DFT results

When GeSi2 (P-3m1) (at 0.5 GPa) is calculated with GFN1-xTB (tight binding), the atomic volume is 22.6 Å3/atom. We ran SevenNet-l3i5 (machine-learned potential) on Co2NbSi2 (I4/mmm, No. 139) (biaxial ε∥ = +0.8%, (100) plane) and found that its atomic volume is 12.7 Å3/atom. When As2Ga2In5P5 (R3m, No. 160) (pressure: 2 GPa) is calculated with hybrid DFT (HSE06), the atomic volume is 24.3 Å3/atom. We ran PET-OMAD-S (machine-learned potential) on A15 AuTa3 (Pm-3n, No. 223) and found that its atomic volume is 17.3 Å3/atom. In the lab, it shows a volume of 17.78 Å³/atom (diffraction). When CdSb2Sr2 (Cmc2_1, No. 36) is calculated with DFT (PBEsol), the atomic volume is 32.6 Å3/atom. We ran SCAN+rVV10 on tantalum diarsenide (P-1, No. 2) and found that its atomic volume is 17.6 Å3/atom. We ran DFT (PBEsol) on Bi2Cd2Sr (P-3m1, No. 164) and found that its atomic volume is 31.6 Å3/atom. We ran DFT (r2SCAN) on Cd4HgTe6Zn (P3m1, No. 156) and found that its atomic volume is 34.2 Å3/atom. When Pt2ScZn3 (P6/mmm, No. 191) (biaxial ε∥ = -0.5%, (0001) plane) is calculated with HISS, the atomic volume is 16.1 Å3/atom. We ran hybrid DFT (HSE06) on KAgSe (P63/mmc) and found that its atomic volume is 28.0 Å3/atom. In experiments on KAgSe (P4/nmm), the volume is 25.84 Å³/atom (diffraction). When CdSSeSr (R3m, No. 160) is calculated with PET-OMat-S+D3(BJ) (machine-learned potential), the atomic volume is 24.7 Å3/atom. We ran r2SCAN+D3(BJ) on Cu2MgS4Si (I-42m, No. 121) (biaxial ε∥ = +2.25%, (001) plane) and found that its atomic volume is 18.5 Å3/atom. In the lab, unstrained Cu2MgS4Si (Pmn21) shows a volume of 18.83 Å³/atom (293 K, diffraction). We ran DFT (r2SCAN) on MoW3C4 (Cm) and found that its atomic volume is 11.3 Å3/atom. We ran DFT (PBEsol) on ordered RaMg2Se2.5S0.5 (C2, No. 5) and found that its atomic volume is 26.0 Å3/atom. When ordered Rb2Sr2As0.5P0.5Bi (I4mm, No. 107) is calculated with hybrid DFT (HSE06), the atomic volume is 43.3 Å3/atom. When h-magnesium oxide (P6_3/mmc, No. 194) (pressure: 2 GPa) is calculated with r2SCAN+D4, the atomic volume is 10.7 Å3/atom. In experiments on MgO (Fm-3m) at ambient pressure, the volume is 9.33 Å³/atom (298 K, diffraction).